Calculated properties

## SrAg2BiF8 [P-1], (-122) surface, ending in SrAg2BiF8 over SrAg2BiF8
r²SCAN results
tensile surface stress averaged over directions: 0.3 N/m

## InP0.378Sb0.622 [No. 216], disordered solid solution
HSE06 results
calculated band gap with spin-orbit coupling: 0.34 eV
calculated gap bowing: 1.13 eV

## lanthanum(III) oxide [No. 164], vacancy-mediated Be diffusion on the La sublattice, hexagonal, charge state -4
r²SCAN results
remark: The guest and the vacancy have formal charges of one sign, so they may repel, and be kept together only by the definition
migration barrier (within the (0 0 1) plane): 0.84 eV
top of the highest hop in which the guest moves: 0.79 eV
upper bound on the migration barrier (in all three dimensions): 1.54 eV

## BaAg2MnV2O8(10-10) surface [No. 147], terminated by O (out of AgVO2), with AgVO (out of AgVO2) and O beneath, from the bulk band edges
HSE06 results
ionization potential: 6.9 eV

## thiospinel MnSc2S4
r²SCAN results
volume: 21 Å³/atom
observed: volume 21.30 Å³/atom (diffraction)

## barium hexafluorogermanate [No. 166], Y atom occupying a Ba lattice site (Y_Ba)
r2SCAN with HSE06 band edges results
unpaired electrons (charge +1): 0.00
unpaired electrons (charge 0): 1
unpaired electrons (charge -1): 0.00

## cobalt pyrovanadate [No. 14], neutral vacant Co site (Va_Co), lattice site 4e, (x, y, z) = (0.31, 0.11, 0.18), at the Co-rich chemical potential
r2SCAN+U results
formation energy: 4.3 eV

## Ba2EuReO6(100) surface [No. 225], O-terminated, with 2 Ba beneath and, on the other side, EuReO4-terminated, with O beneath
r²SCAN results
mean surface energy: 1.01 J/m²
mean tensile surface stress averaged over directions: 1.1 N/m

## brookite titania [No. 61], vacant Ti site (Va_Ti)
r2SCAN with HSE06 band edges results
transition level above valence band (+4/+3): 0.75 eV
transition level below conduction band (+4/+3): 3.12 eV
transition level above valence band (+1/-1): 1.38 eV
transition level below conduction band (+1/-1): 2.49 eV

## ZrF4 [P21/c], interstitial Zr
DD-RSH-CAM results
transition level above valence band (+4/+3): 8.27 eV
transition level below conduction band (+4/+3): 2.92 eV
transition level above valence band (+3/+2): 8.30 eV
transition level below conduction band (+3/+2): 2.88 eV

## Rb2Cu(H2P2O7)2·2H2O [No. 2], neutral vacant O site (Va_O), Wyckoff position 2i (0.06, 0.21, 0.74), O-rich limit
r²SCAN results
formation energy: 3.3 eV

## chromium(II,III) fluoride [No. 15], neutral vacant F site (Va_F), 8f site at (0.13, 0.22, 0.68), F-rich conditions
r2SCAN+U results
formation energy: 5.3 eV

## AgNb3O8 [Ibam]
r²SCAN results
volume: 11 Å³/atom
observed: volume 11.16 Å³/atom (diffraction)

## weberite-type Y3TaO7 [No. 20], native Ta interstitial (Ta_i)
r2SCAN with HSE06 band edges results
transition level above valence band (+5/+4): 3.45 eV
transition level below conduction band (+5/+4): 1.70 eV
transition level above valence band (+1/0): 3.91 eV
transition level below conduction band (+1/0): 1.24 eV
transition level above valence band (0/-1): 3.95 eV
transition level below conduction band (0/-1): 1.20 eV

## K3ErSi3O8(OH)2 [No. 62], self-localized electron
r²SCAN results
remark: no self-trapped carrier was found
trapping energy: 0.00 eV

## nickel subsulphide(01-12) surface [No. 155], Ni-terminated, with Ni and 2 S beneath
r²SCAN results
work function: 5.1 eV